DFT results

formula; space group; system; theory; remark; result; observed
Hf2MoTiO8; Pmm2; -; DFT (LDA); -; largest atomic spin magnetic moment 1.502 μ_B; -
Ba5Co17Si8; Amm2, No. 38; -; DFT-PBE; -; largest atomic spin magnetic moment 1.290 μ_B; -
Sr2HfFeO6; Fm-3m, No. 225; spins ferromagnetic; DFT-PBE; -; largest atomic spin magnetic moment 1.592 μ_B; -
Ba2AlVS6; P4/mmm, No. 123; -; DFT-PBE; doubtful; largest atomic spin magnetic moment 0.447 μ_B; -
Pb2ZrRuO6; P4mm, No. 99; at 7.5 GPa; DFT-PBEsol; doubtful; largest atomic spin magnetic moment 0.639 μ_B; -
MnSe; R-3m, No. 166; -; DFT-r2SCAN; -; largest atomic spin magnetic moment 4.299 μ_B; -
VSnS4; P3m1; -2.25% biaxial strain in the (0001) plane; DFT-HSE06; -; largest atomic spin magnetic moment 1.284 μ_B; -
MgCr2O4; I41/amd; -; LDA+U; -; largest atomic spin magnetic moment 2.868 μ_B; ordered moment = 1.63 μB (for Cr, neutron powder diffraction)
TlMnHf2F11; C2/m, No. 12; -; PBE+U; -; largest atomic spin magnetic moment 4.700 μ_B; -
AgCrS2; C2/m, No. 12; -1.2% biaxial strain in the (001) plane; DFT-PBEsol; -; "largest atomic spin magnetic moment 2.583 μ_B; elastic strain energy 2.754 meV atom⁻¹; average in-plane stress (tensile positive) -1.938 GPa"; AgCrS2 (R3m): ordered moment = 2.66 μB (for Cr, at 1.5 K, by neutron diffraction, on a powder)
LaGdCuO4; I4mm, No. 107; -; DFT-HSE06; -; largest atomic spin magnetic moment 6.860 μ_B; -
NaFeO2; C2/m, No. 12; +1% biaxial strain in the (001) plane; DFT-PBEsol; -; "largest atomic spin magnetic moment 3.644 μ_B; elastic strain energy 1.745 meV atom⁻¹; average in-plane stress (tensile positive) 2.819 GPa"; unstrained NaFeO2 (β, Pna21): ordered moment = 4.2 μB (for Fe, 290 K)
NaKMnF4; I4mm, No. 107; -; DFT-HSE06; -; largest atomic spin magnetic moment 4.628 μ_B; -
GeMnAlO4; Pnma, No. 62; -; PBE+U; -; largest atomic spin magnetic moment 4.560 μ_B; -
Ba2MnMoO6; I4/mmm; -; DFT-HSE06; not the ground state; largest atomic spin magnetic moment 4.197 μ_B; Ba2MnMoO6 (Fm-3m): ordered moment = 3.87 μB (for Mn, 1.5 K, neutron powder diffraction)
Ba5Ni2CrO10; I4/mmm, No. 139; -; DFT-r2SCAN; -; largest atomic spin magnetic moment 2.490 μ_B; -